Crystal & Symmetry & Case & Functional & Remark & Result & experimental value \\
\hline
alpha-oxygen & C2/m & - & HSE06+D3 & - & theoretical band gap 4.3 eV & - \\
Y2ScGaN & P4/mmm & - & r2SCAN meta-GGA & - & volume 20 Å³ per atom & - \\
orthorhombic Al2NP & Pmc21 & biaxial ε_∥ = -3%, (010) plane & ωB97X & - & theoretical band gap 6.1 eV & - \\
cubic MnAl (manganese aluminum) & Pm-3m & - & HSE06 hybrid DFT & without LO-TO splitting & top optical phonon 280 cm⁻¹ & - \\
Pb4SeTe3 & P4/mmm & +3% biaxial strain in the (110) plane & HSE06 hybrid DFT & - & strain normal to the (110) plane -0.403 % & - \\
trigonal YLiTe2 & P3m1 & - & PBEsol on HSE06 bands with spin–orbit coupling & - & electron mobility at 300 K (mean over directions) 22.11 cm²/(V s); electron mobility at 300 K (in the basal plane) 29.43 cm²/(V s); electron mobility at 300 K (along c) 7.473 cm²/(V s); hole mobility at 300 K (mean over directions) 77.19 cm²/(V s); hole mobility at 300 K (in the basal plane) 100.7 cm²/(V s); hole mobility at 300 K (along c) 30.11 cm²/(V s) & - \\
tetragonal AsGaO2S & P4mm & - & vdW-DF2 & - & energy of formation -1.1 eV per atom & - \\
rhombohedral Cd5S2Se2Te & R3m & - & r2SCAN meta-GGA & - & density of states within about 0.2 eV of the Fermi level 0.111 states/eV per atom & - \\
Ge5Se6 & C2/m & - & HSE06 hybrid DFT & - & theoretical band gap 0.0 eV & - \\
orthorhombic Cu5Au3 & Cmmm & at 12 GPa & rev-vdW-DF2 & - & density of states within about 0.2 eV of the Fermi level 0.276 states/eV per atom & - \\
rhombohedral Sc2Bi2SrO7 & R32 & - & GGA-PBEsol & - & theoretical band gap 3.5 eV & - \\
rhombohedral NiPdSi4 & R-3m & - & DFT-LDA & - & energy of formation -0.3 eV per atom & - \\
monoclinic Ge2Sn2S3Se & Pm & - & GGA-PBEsol & - & energy of formation -0.4 eV per atom & - \\
trigonal BeSrSbH & P3m1 & uniaxial [0001] strain of +3% & DFT-LDA & - & volume 18 Å³ per atom & - \\
hexagonal NbLuN2 & P63/mmc & - & GGA-PBEsol & - & energy of formation -1.7 eV per atom & - \\
tetragonal CdPtSc & I4mm & - & SCAN & - & density of states within about 0.2 eV of the Fermi level 0.275 states/eV per atom; mean Fermi velocity 6.317 10⁵ m/s & - \\
orthorhombic MgLi2Br4 & Cmmm & - & GGA-PBEsol & - & volume 23 Å³ per atom & - \\
triclinic BaB2SiS6 & P1 & - & PET-MAD-S 1.6 (machine-learned potential) & - & volume 19 Å³ per atom & - \\
Sc2CuAl & Amm2 & - & r2SCAN+SOC & - & volume 19 Å³ per atom & - \\
tetragonal VAg2CdS4 & I-4 & - & OFR2 & - & net moment 0.1 μB per atom & - \\
triclinic Bi3AsO4F4 & P1 & - & rVV10 & - & volume 18 Å³ per atom & - \\
monoclinic NaO3 (sodium ozonide) & P21 & uniaxial [001] strain of -1% & OFR2 & - & density of states within about 0.2 eV of the Fermi level 1.150 states/eV per atom & - \\
tetragonal CuNbTi & P4/nmm & - & PET-OMat-S (machine-learned potential) & - & volume 16 Å³ per atom & - \\
tetragonal ZnGaCu & P4/nmm & - & optB86b-vdW & - & volume 16 Å³ per atom & - \\
RbAu2PSe4 & I222 & at 1.5 GPa & TASK & - & theoretical band gap 1.9 eV & - \\
Ti3AlC & Pm-3m & +2.25% uniaxial strain along [110], other dimensions held & HSEsol & - & density of states within about 0.2 eV of the Fermi level 0.437 states/eV per atom; energy relative to the unstrained cell 7.038 meV/atom; uniaxial stress, positive in tension 6.911 GPa & - \\
Ge5Sn3 & R3m & - & r2SCAN meta-GGA & - & volume 27 Å³ per atom & - \\
Mo2S3Se & Pm & - & rVV10 & - & volume 20 Å³ per atom & - \\
rhombohedral Cd2Pb2S3Se & R-3m & - & DFT-LDA & - & energy of formation -0.6 eV per atom & - \\
monoclinic C2H6Zn & P21/c & - & HSE06+D3 & doubtful: two programs disagree under rVV10 & lattice constant a 3.979 Å; lattice constant c 7.582 Å & a = 7.457 Å (single crystal, 150 K, single-crystal X-ray diffraction, on the paper's own axes) \\
rhombohedral Cr2Ti3 & R-3m & - & HSE06 hybrid DFT & - & elastic constant C33 328.2 GPa; elastic constant C44 78.65 GPa; Poisson's ratio (Hill average) 0.294; longitudinal speed of sound in a polycrystal 6.975 km/s; transverse speed of sound in a polycrystal 3.770 km/s; elastic Debye temperature 514.6 K & - \\
tetragonal Al2Pd5La & I4/mmm & - & r2SCAN meta-GGA & - & density of states within about 0.2 eV of the Fermi level 0.290 states/eV per atom & - \\